Simulation summary

crystal & space group & expt. & theory & E_form [eV/atom] \\
\hline
AuSbTe & P3m1, #156 & - & r²SCAN+rVV10 & -0.08 \\
Rb2MgPu2Se6 & C2/m & - & r²SCAN+rVV10 & -1.55 \\
C6H4Cl2CuN2 & P21/c & - & r²SCAN+rVV10 & -0.09 \\
C₁₁H₉BrO₄ & P2₁, #4 & - & r²SCAN+rVV10 & -0.25 \\
Al₂Co₇Sc₃ & R3̄m, #166 & - & r2SCAN & -0.32 \\
HgNbBr6 & C2/m & - & r²SCAN+rVV10 & -0.82 \\
PbNbF7 & P21/m & - & r2SCAN & -3.15 \\
garnet-type Zn₃Ca₃Te₂O₁₂ & - & - & r2SCAN & -2.10 \\
TbTm3(PO4)4 & Cm & - & r2SCAN & -3.34 \\
Sr3Cu4Ag2 & C2/m & - & r2SCAN & -0.10 \\
LiTiPdGa & F-43m & - & r2SCAN & -0.60 \\
Ba5TaN5 & Pbcm & - & r2SCAN & -1.02 \\
GaCu₇Ca₂ & P4̄m2, #115 & - & r2SCAN & -0.08 \\
K2CuMnS4 & Fddd & - & r2SCAN & -0.94 \\
LaCoGa6 & P4/mmm & - & r2SCAN & -0.43 \\
Ga₄B₆O₁₅ & R3, #146 & - & r2SCAN & -2.35 \\
C₇H₄FeN₃O₂S₂ & P1̄, #2 & - & r²SCAN+rVV10 & -0.03 \\
Fe₂BaC₂ & I4/mmm, #139 & - & r2SCAN & 0.08 \\
TaYO₄ & Cmc2₁, #36 & TaYO4 (M' monoclinic, P2/c): formation enthalpy = -2067 kJ/mol, or -3.571 eV/atom (powder, 298 K, oxide melt solution calorimetry with literature oxide enthalpies) & r2SCAN & -3.47 \\
Zn₁₆AuY₂ & R3m, #160 & - & r2SCAN & -0.31 \\
SnNbTi₂N & Cmcm, #63 & - & r2SCAN & -0.94 \\
PuCsCl₄ & P2₁/c, #14 & - & r²SCAN+U & -2.39 \\
RhCoSb₂ & Pmma, #51 & - & r2SCAN & -0.25 \\
Ti₄C₂BiS & P6̄m2, #187 & - & r2SCAN & -1.01 \\